Simulation summary

MgVGe [P4/nmm], neutral V vacancy, 24-atom cell, from the pure elements / PET-OMAD-S (machine-learned potential) / defect formation energy: 1.9 eV
GaS (gallium(II) sulfide) [C2/m] / PBEsol+D3(BJ) / calculated band gap: 1.7 eV; vs expt.: GaS (P63/mmc): band gap = 2.5 eV
GaAl2N3 [P31m], (10-10) surface, 4.7 Å film / sX-LDA / calculated smallest direct gap: 2.409 eV; vs expt.: GaAl2N3 (alloy, P63mc): band gap = 4.87 eV (film, optical transmittance and reflectance)
TiWMn4 [F-43m], neutral vacancy on the Ti sublattice, supercell size: 24 atoms, reference: pure elements / MS-B86bl (remark: doubtful: it includes the strain energy of another functional's geometry) / defect formation energy: 3.9 eV